DFT results

rhombohedral LiAlC (R-3m) by HSE06 hybrid DFT => calculated band gap 1.7 eV
orthorhombic PrPt₃Hg₅ (Amm2) by r2SCAN meta-GGA (remark: 4f moments left out) => total magnetic moment per atom 0.0 μB per atom
LiTaN2 (R-3m) by HSE06 hybrid DFT => calculated lowest direct bandgap 2.97 eV
tetragonal SrCu₂(BO₃)₂ (I-42m) by r2SCAN meta-GGA => E_form -2.1 eV/atom
Th2N2Se (P-3m1) by r2SCAN meta-GGA => calculated band gap 1.7 eV
tetragonal Sr₂MnNbO₆ (I4/m) by r2SCAN+U => V/N 12 Å³/atom
monoclinic BaTiS₃ (Cc) by r2SCAN+rVV10 => V/N 23 Å³/atom; vs measured: BaTiS3 (P63/mmc): volume 22.92 Å³/atom (diffraction)
tetragonal RbInO₂ (I-42d) by r2SCAN meta-GGA => E_form -1.7 eV/atom
orthorhombic PrNiTeO₆ (Pna2₁) by r2SCAN meta-GGA => D_calc 6.51 g/cm³, formation energy ΔEcp relative to the most competing phases 81 meV/atom
La2GaI2 (P-3m1) by vdW-DF-cx => D_calc 5.57 g/cm³, formation energy ΔEcp relative to the most competing phases 112 meV/atom, total DOS at the Fermi energy 0.46 per eV per atom
monoclinic CsNaBi₂O₄ (C2) by HSEsol => total magnetic moment per atom 0.0 μB per atom
trigonal MgBe₂As₂ (P-3m1) by diffusion Monte Carlo on cohesion (with LDA's fixed nodes) => DMC cohesive energy 3.23 eV/atom
tetragonal Rb₄PdBr₂ (P4/mmm) by r2SCAN+rVV10 => largest atom-resolved magnetic moment 0.01 μB, saturation magnetic polarisation Js 0.02 T, magnitude of the spin polarisation of the Fermi-level density of states 43 %
Na3TaS4 (P-43m) by r2SCAN+rVV10 => V/N 40 Å³/atom
Li4HgO3 (P-1) by r2SCAN meta-GGA => total magnetic moment per atom 0.0 μB per atom
cubic CoF₂ (Fm-3m) by r2SCAN+rVV10 => E_form -2.2 eV/atom; vs measured: CoF2 (tetragonal, P42/mnm): formation enthalpy -671.5 kJ/mol, or -2.32 eV/atom (298 K)
double perovskite Ba₂YSbO₆ by r2SCAN meta-GGA => D_calc 6.44 g/cm³, cohesive energy (E_coh) 5.73 eV/atom
monoclinic Ba₄Fe₄O₉ (P2/m) by r2SCAN+U => E_form -2.3 eV/atom
hexagonal EuAg₅ (P6/mmm) by DFT (PBE) => total magnetic moment per atom 1.2 μB per atom
orthorhombic Cs₂CuVS₄ (Fddd) by r2SCAN+rVV10 => effective electron mass mn* in the direction of lowest mass 1.81 m₀, largest principal value of the conduction-band effective mass tensor 4.89 m₀, electron density-of-states effective mass 3.32 m₀, interband spacing to the next-higher band at the electron band edge 0.11 eV, smallest splitting between the lowest and next conduction bands near the conduction band minimum 0.00 eV, smallest principal effective mass of holes 0.91 m₀
cubic Ag₃NbS₄ (P-43m) by r2SCAN+rVV10 => D_calc 4.21 g/cm³, formation energy ΔEcp relative to the most competing phases 41 meV/atom, cohesive energy (E_coh) 4.08 eV/atom
triclinic PtSi₂B₂P₄ (P1) by DFT (PBE) => total magnetic moment per atom 0.0 μB per atom
tetragonal Sr₂Rh₃CuP₄ (P-4m2) by r2SCAN meta-GGA => D_calc 6.07 g/cm³, formation energy ΔEcp relative to the most competing phases 80 meV/atom, cohesive energy (E_coh) 4.66 eV/atom, total DOS at the Fermi energy 0.60 per eV per atom
cubic Sc₂O₃ (Ia-3) by r2SCAN meta-GGA => D_calc 3.85 g/cm³, formation energy ΔEcp relative to the most competing phases -898 meV/atom, cohesive energy (E_coh) 7.17 eV/atom; vs measured: density 3.864 g/cm³ (cubic, 298 K), cohesive energy 7.07 eV per atom (heats of formation)